Calculated properties

With the study of doping limits (r2SCAN, against HSE06's band edges), we obtain for CdCuAgSiTe$_4$ (space group I$\bar{4}$, no. 82) a n-type doping limit below the conduction-band bottom of 0.696 eV and a p-type doping limit above the valence-band top of 0.00 eV.
With r²SCAN, we obtain for the (0001) surface of CsAg (space group R-3m) an adsorption energy of H2O by r2SCAN of -0.33 eV, an adsorption energy of NH3 by r2SCAN of -0.25 eV and an adsorption energy of H2O less that of NH3 by r2SCAN of -0.076 eV.
With HSE, we obtain for SnIn$_5$Sb$_3$Te (space group P1, no. 1) a net moment of 0.0 μB per atom.
With HSE06+D3, we obtain for CdZn3S4 (space group P-43m) a computed least direct gap of 3.04 eV, a computed band gap with spin-orbit coupling of 3.01 eV, a density of 4.43 g/cm³ and an energy above competing phases of 15 meV/atom. Experiment gives Cd0.25Zn0.75S (alloy, P63mc) a band gap of 3.2 eV (film, optical absorption).
Calculations on Hf$_7$CaSrO$_{16}$ (space group R3, no. 146) with r²SCAN yield an energy of formation of -3.7 eV per atom.
With r²SCAN, we obtain for α-PbO$_2$ (space group Pbcn, no. 60) an energy of formation of -1.0 eV per atom. Experiment gives it a formation enthalpy of -265.77 kJ/mol, or -0.91817 eV/atom (α, orthorhombic, 298 K).
Calculations on the (112) surface of scheelite-type WSrO$_4$ with r²SCAN yield a surface energy of 0.6 J/m².
With r²SCAN, we obtain for the (20$\bar{1}$) surface of Pt$_4$Ni$_7$ (space group P$\bar{1}$, no. 2) a surface energy of 1.9 J/m².
With r²SCAN, we obtain for the (210) surface of C15 Rh$_2$Ho a work function of 3.8 eV.
Calculations on CuHf$_3$N (space group Cmcm, no. 63) with r²SCAN yield an energy of formation of -1.0 eV per atom.
Calculations on ZnCa$_4$O$_5$ (space group I4, no. 79) with r²SCAN yield a depth of the self-trapped hole's level of 1.83 eV and a hole self-trapping energy of 0.98 eV.
With r²SCAN, we obtain for TlMn$_8$Sr$_8$Na$_7$H$_{48}$ (space group Imm2, no. 44) a volume of 11 Å³ per atom.
Calculations on ordered GaSb$_{0.25}$As$_{0.75}$ (space group P$\bar{4}$3m, no. 215) with r2SCAN+rVV10 yield a density of 5.41 g/cm³, an energy above competing phases of 29 meV/atom and a cohesive energy of 3.36 eV/atom.
With r2SCAN+rVV10, we obtain for the (101) surface of DyAsTe (space group Pnma, no. 62) (remark: 4f levels left out) a semilocal electron affinity of 3.86 eV and a semilocal ionisation energy of 4.24 eV.
With r2SCAN+rVV10, we obtain for the (21-30) surface of TlMo3Te3 (space group P63/m) a surface energy of 0.3 J/m².
With r²SCAN, we obtain for Hf$_4$C$_2$N (space group C2/m, no. 12) a net moment of 0.0 μB per atom.
Calculations on interstitial H in RhAsTe (space group P213) with r2SCAN+rVV10, against HSE06's band edges yield a defect's acceptor level, above the valence-band top of 1.00 eV and a formation energy of interstitial H⁺ at the valence-band top of 0.93 eV.
Calculations on the (010) surface of BaNiO2 (space group Cmcm) (no spin) with r2SCAN+U yield a surface energy of 0.7 J/m².
With r²SCAN, we obtain for Ba2Zr5O9 (space group P4/mmm) an energy of formation of -3.2 eV per atom.
Calculations on the (001) surface of Ru$_2$ZrY (space group P4/mmm, no. 123) with GGA-PBEsol yield a work function of 2.6 eV.
With r2SCAN+rVV10, we obtain for rhombohedral AlBiO$_3$ (space group R3c, no. 161) a density of 8.59 g/cm³, an energy above competing phases of 29 meV/atom and a cohesive energy of 5.29 eV/atom. In the lab, it shows a density of 8.201 g/cm³ (perovskite, from unit-cell volume).
With r²SCAN, we obtain for Ir$_2$MoTi$_3$ (space group Cmmm, no. 65) a bulk modulus of 228 GPa.
Calculations on AgCuAl2Te2Se2 (space group C2) with r2SCAN+rVV10 yield a volume of 26 Å³ per atom.
With the study of adsorption in HSE06+D4 (starting from r2SCAN's structures), we obtain for the (11-20) surface of ZrTe (space group P-6m2) (remark: at this coverage) an adsorption energy of H by HSE06+D4 of -0.70 eV.